- rhombohedral RhO2H in R3m: r²SCAN ΔE_f -0.98 eV per atom
- tetragonal indium chloride InCl in P4/nmm: r²SCAN theoretical difference between the minimum direct gap and the fundamental band gap of the freestanding monolayer 0.04 eV, IP of the freestanding monolayer 5.56 eV, vacuum level offset ΔE_vac between the two sides of an isolated layer 0.00 eV, theoretical band gap increase from bulk to freestanding monolayer 1.20 eV, areal magnetization of an isolated monolayer 0 μB per nm²
- trigonal lithium nitride Li3N in P-3c1: r²SCAN volume per atom 8.4 A^3/atom; vs experiment: Li3N (P6/mmm): volume = 11.36 Å³/atom (diffraction)
- B1 RbF: DD-r2SCANH with spin-orbit coupling E_g^dir − E_g (DD-r2SCANH) 0.20 eV
- orthorhombic potassium silver sulfide KAgS in Cmcm: r²SCAN volume per atom 26.7 A^3/atom
- hexagonal vanadium manganese boride VMnB4 in P-6m2: r²SCAN shear modulus G 167.4 GPa, Young's modulus 408 GPa
- Sr2BeP2 in Ibam: LAK theoretical minimum direct band gap 1.59 eV
- rhombohedral Sn in R-3: r²SCAN volume per atom 31.5 A^3/atom; vs experiment: Sn (I41/amd): volume = 27.05 Å³/atom (diffraction)
- triclinic Hg3O2Cl2 in P-1, scheme: MBD-FI, parts: molecules: PBE+MBD-FI atomic volume (PBE+MBD-FI) 23.33 A^3/atom, crystal lattice energy at the PBE+MBD-FI level 143.6 kJ/mol; vs experiment: Hg3O2Cl2 (P21/c): volume = 19.73 Å³/atom (diffraction)
- LiCo3O4 in P-3m1: r2SCAN+U theoretical minimum direct band gap 1.62 eV
- antiperovskite SnCo3C: PBEsol total magnetic moment per atom 0.29 Bohr magnetons per atom
- orthorhombic tantalum iridium silicide Ta3Ir2Si3 in Cmcm: PBE volume per atom 15.2 A^3/atom
- monoclinic NaSbS2 in C2/m: r²SCAN volume per atom 23.6 A^3/atom; vs experiment: NaSbS2 (P-1): volume = 23.95 Å³/atom (diffraction)
- tetragonal Sr-Hg-In compound SrHgIn3 in I4mm: r²SCAN ΔE_f -0.43 eV per atom
- NiAs-type MgO, no spin: r²SCAN ΔE_f -2.81 eV per atom; vs experiment: MgO (NaCl type, Fm-3m): formation enthalpy = -601.7 kJ/mol (298 K)
- orthorhombic cesium rubidium platinum arsenide CsRbPtAs2 in Cmcm: r2SCAN+rVV10 volume per atom 31.1 A^3/atom
- monoclinic sodium gallium oxide Na2Ga2O3 in C2/m: r²SCAN mass density 4.22 g/cm³, energy above the convex hull of competing phases 17 meV/atom, energy of cohesion 4.12 eV per atom
- monoclinic sodium gallium hydride Na3GaH6 in Cc: r²SCAN shear modulus G 8.1 GPa, Young's modulus 21 GPa
- tetragonal zirconium nickel antimonide Zr3Ni4Sb4 in I-42m: r²SCAN theoretical minimum direct band gap 1.15 eV
- Mn4IrPt3 in I4/mmm: PBE volume per atom 14.3 A^3/atom
- rhombohedral lithium chromium titanium oxide LiCrTi2O6 in R3: r²SCAN highest magnetic moment on any atom 2.35 μB
- GaBr in Cmcm: AFQMC on cohesion (with the RPA's size correction) cohesive energy from auxiliary-field quantum Monte Carlo 2.73 eV per atom, ratio of the correlation contribution to the total cohesive energy 47 %
- matlockite-type BaIF: r²SCAN total magnetic moment per atom 0.00 Bohr magnetons per atom
- orthorhombic manganese iron selenide MnFeSe2 in Ibam: r²SCAN mass density 4.69 g/cm³, energy above the convex hull of competing phases 66 meV/atom, energy of cohesion 3.85 eV per atom